Calculated properties

crystal, symmetry, system, method, remark, result
Sc3BiAs, Pnma, -, r2SCAN, -, cell volume per atom 23.1 Å3/atom
Sn₃Sc₁₄N₁₃, R-3m, -, r2SCAN+rVV10, -, crystal density 4.98 g/cm3; energy relative to competing phases 21 meV/atom; atomisation energy per atom 6.38 eV/atom; density of states at the Fermi energy 0.14 per eV per atom
GeAs₂Te₄, R3m, -, rev-vdW-DF2, -, cell volume per atom 27.8 Å3/atom
V₂CuO₆, Pbcn, "(310) facet, slab: large", the study of adsorption in HSE06 (starting from r2SCAN's structures), -, OH adsorption energy (HSE06) 2.08 eV
TaRh6In5, P2/m, -, r2SCAN, -, net magnetic moment μ 0.00 μB per atom
Mg₇Ca₂As₃P₃, P31m, -, HSE06, -, calculated bandgap 1.79 eV
Bi₂Pb₂Ca, R-3m, -, r2SCAN, -, cell volume per atom 35.1 Å3/atom
Ga₃CsTe₄, Cmmm, -, r2SCAN+rVV10, -, weighted surface energy γ̄ (Wulff shape) 0.27 J/m2; percentage area of the main crystallographic form in the equilibrium habit 54 %; flatness of the crystal's equilibrium form 1.29; elongation of the Wulff polyhedron 1.85; Wulff crystal sphericity 0.84; formation energy at a particle size of 5 nm -0.514 eV/atom
MgGeS₃O₁₂, R3c, -, "a hybrid's calculation of manganese's light (HSE06 ΔSCF on r2SCAN+U's structure, scaled to measurement)", -, luminescence energy of divalent manganese 2.18 eV
W₂NbCuSe₆, P6₃/mcm, -, HSE06, -, calculated bandgap 1.12 eV
AlCuPt₂, I4/mmm, (112) facet, r2SCAN, "on (112), C next to Pt, O to Al and Cu", r2SCAN E_act for surface dissociation of CO₂ (gas-phase initial state) 0.22 eV; dissociation barrier of adsorbed CO₂ (r2SCAN) 0.62 eV; E_TS for CO₂ dissociation in r2SCAN 0.22 eV
Cu₂O, C2/m, (20-1) facet, r2SCAN+U, -, specific surface energy 0.64 J/m2
Co₃Th, P2₁/m, -, r2SCAN, -, cell volume per atom 16.1 Å3/atom
Sc4N3H3, P-3m1, -, HSE06, -, calculated bandgap 1.04 eV
Sn₃Th₅, P6₃/mcm, -, r2SCAN, -, shear modulus μ 38 GPa; Young's modulus E 97 GPa
AlGa₃N₄, P-43m, "ion: Cu, by: interstitial, directions: 1", "a search for hops corrected in HSE06 (with a learned potential, which alone relaxed some or all structures)", -, "E_m (Cu_i, lowest-barrier path, HSE06) 1.64 eV"
Be₅Cu₉AgSi₅Te₂₀, I-4, (310) facet, r2SCAN+rVV10, may be polar, specific surface energy 0.55 J/m2
MgRa₂H₂S₂, I4/mmm, -, HSE06, -, enthalpy of formation -1.31 eV/atom
Au₃Cu₃Cs₂S₄, Cm, (110) facet, r2SCAN+rVV10, -, specific surface energy 0.29 J/m2
SrSc4Ru4, P4/nmm, -, r2SCAN, -, net magnetic moment μ 0.00 μB per atom
LiTl11Pa4F32, P1, (011) surface, r2SCAN, -, specific surface energy 0.13 J/m2
Co3Ge2, Pnma, -, r2SCAN, -, compression modulus 163 GPa
BiSiS₃, R-3, -, r2SCAN+rVV10, -, compression modulus 30 GPa
Pu₂Y, P6/mmm, -, r2SCAN, -, net magnetic moment μ 0.00 μB per atom